Calculated properties

ordered Hf₀.₅Zr₀.₂₅Ti₀.₂₅Se₂ (P2, No. 3)
functional: rev-vdW-DF2
volume per atom: 24.1 Å³ per atom

Tl2HgSiTe4 (I-42m)
functional: PET-OMat-S (machine-learned potential)
volume per atom: 33.4 Å³ per atom

AlGaIn₄P₃Sb₃ (Pmm2, No. 25)
functional: r2SCAN meta-GGA
volume per atom: 28.0 Å³ per atom

Al₃Mg₃Zn (P6₃/m, No. 176)
functional: DFT (PBEsol)
volume per atom: 18.2 Å³ per atom

Sn3Pb5S2Se4Te2 (I4/mmm)
functional: DFT (PBEsol)
volume per atom: 28.4 Å³ per atom

Mg2AgF5 (Cmcm)
functional: PET-MAD-S 1.6 (machine-learned potential)
volume per atom: 12.3 Å³ per atom

Ag2CuSn (Pmmn)
functional: r2SCAN meta-GGA
volume per atom: 17.3 Å³ per atom

Zr2MoGe6 (C222)
functional: PET-OMAD-S (machine-learned potential)
volume per atom: 16.6 Å³ per atom

La3LuO6 (Cm)
functional: MACE-MPA-0 (machine-learned potential)
volume per atom: 15.8 Å³ per atom

Ag₅Cu₄ (Fmm2, No. 42)
functional: PET-OMat-S (machine-learned potential)
volume per atom: 15.2 Å³ per atom

marcasite FeS2 (Pnnm)
functional: HSE06 hybrid DFT
volume per atom: 13.6 Å³ per atom
lab value: volume = 13.61 Å³/atom (diffraction)

AuOY (P4/nmm, No. 129)
functional: r2SCAN meta-GGA
volume per atom: 17.8 Å³ per atom

HfLaRh₂ (P4/mmm, No. 123)
functional: r2SCAN meta-GGA
volume per atom: 19.8 Å³ per atom

ordered Co₂FeSi₀.₇₅Ge₀.₂₅ (Pm-3m, No. 221)
functional: LAK
volume per atom: 11.6 Å³ per atom

NiRu₃Y₄ (I4/mmm, No. 139)
functional: r2SCAN meta-GGA
volume per atom: 19.4 Å³ per atom

GePbTe₆ (P4/mmm, No. 123)
functional: r2SCAN meta-GGA
volume per atom: 31.8 Å³ per atom